First-principles data

the study of a defect (r2SCAN, against HSE06's band edges) run on PbK2OTe (#2), N_O finished: defect formation enthalpy at mid-gap E_F under the growth conditions most favourable to the defect = 3.05 eV
r2SCAN+rVV10 run on Cd2SiAs2Br2 (#122) finished: formation enthalpy = -0.48 eV/atom
r2SCAN run on W10Ge10Si9 (#139) finished: formation enthalpy = -0.06 eV/atom
r2SCAN run on ScNbFeAl3 (R-3m), (10-17) surface finished: specific surface energy = 1.89 J/m²
HSE06 run on LiBe2InTe4 (I-4) finished: calculated bandgap energy = 2.04 eV
r2SCAN+D4 run on TiAlTeSe2Cl (#164) finished: mass density = 4.21 g/cm³, energy above the convex hull of competing phases = 14 meV atom⁻¹, density of states at the Fermi level = 0.15 per eV per atom
HSE06 run on Ta2BaO6 (#162) finished: calculated minimum direct band gap = 6.13 eV, calculated energy gap including spin-orbit interaction = 5.92 eV [observed: Ta2BaO6 (orthorhombic): band gap = 4.1 eV; Ta2BaO6 (tetragonal, P4/mbm): band gap = 3.8 eV]
r2SCAN run on Ni3Sb2S2 (#12) finished: mass density = 6.61 g/cm³, energy above the convex hull of competing phases = 29 meV atom⁻¹, cohesion energy = 3.90 eV/atom, density of states at the Fermi level = 0.29 per eV per atom
r2SCAN run on Sr2GeNbO6 (#225), neutral v_O finished: change in total cell magnetization due to one vacancy = 6 Bohr magnetons
RPBE run on Ti5AlGeSi8 (I41/a), (001) surface finished: N adsorption energy (RPBE) = -0.71 eV
the study of adsorption in HSE06+D4 (starting from r2SCAN's structures) run on AgYSb2 (#129), (112) face finished: HSE06+D4 adsorption energy of hydrogen = -0.11 eV, ΔE_ads(CO) at the HSE06-D4 level = -0.74 eV, E_ads(H) − E_ads(CO) (HSE06+D4) = 0.63 eV
HSEsol run on AgLa3O6 (#10) finished: calculated bandgap energy = 2.63 eV
r2SCAN+rVV10 run on SnS (#204) finished: volume per atom = 29.1 Å^3/atom [observed: SnS (Pnma): volume = 24.54 Å³/atom (diffraction)]
HSE06 with spin-orbit coupling where it matters, averaged at 300 K, over all directions run on AlCuSiTe4 (#7), carriers: holes finished: average hole effective mass (HSE06) = 0.41 m_0
r2SCAN run on Sn2AgRh5 (#123) finished: mass density = 11.43 g/cm³, energy above the convex hull of competing phases = 77 meV atom⁻¹, cohesion energy = 4.78 eV/atom, density of states at the Fermi level = 0.44 per eV per atom
r2SCAN run on BiLiO3 (#148) finished: modulus of rigidity (G) = 21 GPa, elastic modulus = 56 GPa
r2SCAN+rVV10 run on Hg2(OH)F3·H2O (#11) finished: net magnetization = 0.00 μ_B/atom
r2SCAN run on Mn2Pb (I4/mmm) finished: formation enthalpy = 0.19 eV/atom
r2SCAN run on BaC2 (#152) finished: modulus of rigidity (G) = 7 GPa, elastic modulus = 21 GPa
DD-RSH-CAM with spin-orbit coupling run on palmierite-type V2Sr3O8 finished: calculated E_g^dir − E_g (DD-RSH-CAM) = 0.23 eV
r2SCAN+rVV10 run on Rb3Sc8S12 (P2/m) finished: formation enthalpy = -2.10 eV/atom
r2SCAN run on Ir4BiPb3O14 (#166) finished: net magnetization = 0.00 μ_B/atom
r2SCAN run on Ta3N5 (Cmcm) finished: modulus of rigidity (G) = 109 GPa, elastic modulus = 286 GPa
r2SCAN run on Zr2HfCaC2N2 (#160) finished: mass density = 7.21 g/cm³, energy above the convex hull of competing phases = 26 meV atom⁻¹, cohesion energy = 6.96 eV/atom, density of states at the Fermi level = 0.09 per eV per atom